When trigonal Ba5Cs2S2 (space group P-3m1) is calculated with r²SCAN+rVV10, the largest local moment is 0.13 Bohr magnetons, the saturation magnetization is 0.06 T and the unsigned degree of spin polarisation at EF is 19 %.
We ran r2SCAN on La3BeAlO7 (space group P63) and found that its volume is 14 Å3/atom.
We ran r²SCAN+rVV10 on CsCuTiTe3 (space group Cmcm) and found that its volume is 30 Å3/atom.
When the (001) surface of Ba5Nb2O9(O2) (space group Cmcm) is calculated with r2SCAN, the specific surface energy is 0.6 J m-2.
We ran r²SCAN+rVV10 on trigonal B4As3S4 (space group P-3) and found that its density is 3.33 g/cc, its energy relative to competing phases is 16 meV/atom and its cohesive energy per atom is 4.58 eV atom⁻¹.
We ran r²SCAN+U on triclinic Ce3P4O16 (space group P-1) and found that its G-modulus is 37 GPa and its Young's modulus (Y) is 95 GPa.
We ran r²SCAN+rVV10 on orthorhombic AcSi (space group Cmcm) and found that its K0 is 61 GPa.
When monoclinic TiRaN2 (space group P2_1/c) is calculated with HSE06, the computed bandgap is 2.6 eV.
We ran HSE06 on monoclinic CaS2C2N2 (space group C2/c) and found that its computed bandgap is 4.6 eV.
When orthorhombic NiSeO3 (space group Pnma) is calculated with r²SCAN+U, the G-modulus is 65 GPa and the Young's modulus (Y) is 165 GPa.
When orthorhombic AlZnCuS3 (space group C222_1) is calculated with r2SCAN, the computed minimum direct band gap is 1.63 eV.
We ran r²SCAN+rVV10 on the (101) surface plane of monoclinic ordered Mg0.8Cd0.2S (space group C2/m) and found that its ionization energy is 5.5 eV.
When cubic TaMn2Si (space group Fm-3m) is calculated with r²SCAN+rVV10, the magnetization M is 0.2 μ_B/atom.
We ran G₀W₀@r²SCAN (with r²SCAN's spin-orbit coupling added) on CaPbCdF6 (space group P3m1) and found that its smallest direct bandgap in single-shot GW (G₀W₀) with spin–orbit effects is 7.38 eV and its computed energy of the minimum direct gap above Eg in G₀W₀ with SO coupling is 1.02 eV.
When orthorhombic CaBaGeO4 (space group Pnma) is calculated with r2SCAN, the formation energy per atom is -2.7 eV atom⁻¹.
When a neutral Fe vacancy in Ti3Fe2Co4GaGe2 (space group P3m1) (Fe-rich) is calculated with r2SCAN, the formation enthalpy is 0.0 eV.
Measurements on LaN (Fm-3m) find a volume of 18.62 Å³/atom (diffraction). When cubic LaN (space group F-43m) is calculated with r2SCAN, the volume is 22 Å3/atom.
We ran r2SCAN on the (105) surface plane of tetragonal IrV7 (space group I4/mmm) and found that its specific surface energy is 3.2 J m-2.
When the (010) surface plane of orthorhombic CoOF (space group Pmn2_1) is calculated with r²SCAN+U, the specific surface energy is 0.6 J m-2.
When trigonal Be2HfC2 (space group P-3m1) is calculated with r2SCAN, the G-modulus is 216 GPa and the Young's modulus (Y) is 490 GPa.
We ran r2SCAN on the (10-1) surface plane of monoclinic ordered MgTe0.2Se0.6S0.2 (space group P2_1) and found that its specific surface energy is 0.5 J m-2.
When the (11-23) surface of CdGeO3 ilmenite (space group R-3) is calculated with r2SCAN, the specific surface energy is 1.0 J m-2.
We ran r2SCAN on Mn3CoSi4 (space group R3) and found that its mean energy for a set of vacant lattice sites is 1.10 eV.
When Bi2Hf31Ti11O88 (space group P1) is calculated with r2SCAN, the magnetization M is 0.0 μ_B/atom.